PBEsol run on tetragonal ordered Sn0.2Si0.8 (No. 119), -2% biaxial strain in the (001) plane finished: atomic volume = 22 Å3/atom
r²SCAN run on tetragonal bismuth(III) telluride (Bi2Te3) (No. 109) (remark: doubtful: it relaxed to a cell whose proportions differ from the given one's by over 8%) finished: atomic volume = 42 Å3/atom; vs experiment: Bi2Te3 (R-3m): volume = 33.87 Å³/atom (diffraction)
vdW-DF3-opt2 run on tetragonal Ta2W2Ru (No. 139) finished: atomic volume = 16 Å3/atom
PBEsol run on monoclinic Ni2AuAgSb4 (No. 10) finished: atomic volume = 20 Å3/atom
SCAN run on monoclinic ordered SnS0.25Se0.75 (No. 12), -0.8% uniaxial strain along [001] finished: atomic volume = 26 Å3/atom
rev-vdW-DF2 run on trigonal TiPt2SSe5 (No. 156) finished: atomic volume = 21 Å3/atom
r²SCAN run on orthorhombic SrCa2Cr3Ni3P6 (No. 22), at 6 GPa finished: atomic volume = 15 Å3/atom
PBEsol run on tetragonal CoPd4Zn (No. 123) finished: atomic volume = 14 Å3/atom
mBEEF run on CaIrO3 (P6322) finished: atomic volume = 14 Å3/atom; vs experiment: CaIrO3 (Cmcm): volume = 11.34 Å³/atom (298 K, diffraction)
PBEsol run on tetragonal NbCrN (No. 129) finished: atomic volume = 11 Å3/atom; vs experiment: volume = 11.36 Å³/atom (diffraction)
PBEsol run on orthorhombic Bi2GeO5 (No. 36), +1.5% biaxial strain in the (001) plane finished: atomic volume = 15 Å3/atom; vs experiment: unstrained Bi2GeO5 (Cmc21): volume = 14.46 Å³/atom (diffraction)
r²SCAN+rVV10 run on rhombohedral GeSbTe3 (No. 160), +4.5% biaxial strain in the (0001) plane finished: atomic volume = 30 Å3/atom
r²SCAN run on trigonal Co2In3 (No. 164) finished: atomic volume = 18 Å3/atom
MACE-MPA-0 (machine-learned potential) run on ScFe2Ga4 (I4/mmm), at 2 GPa finished: atomic volume = 14 Å3/atom
MACE-MPA-0 (machine-learned potential) run on rhombohedral MgCd2Zn4Te7 (No. 160), +1.5% biaxial strain in the (0001) plane finished: atomic volume = 33 Å3/atom
r²SCAN run on orthorhombic PbRuO3 (No. 62), at 2 GPa (remark: doubtful) finished: atomic volume = 12 Å3/atom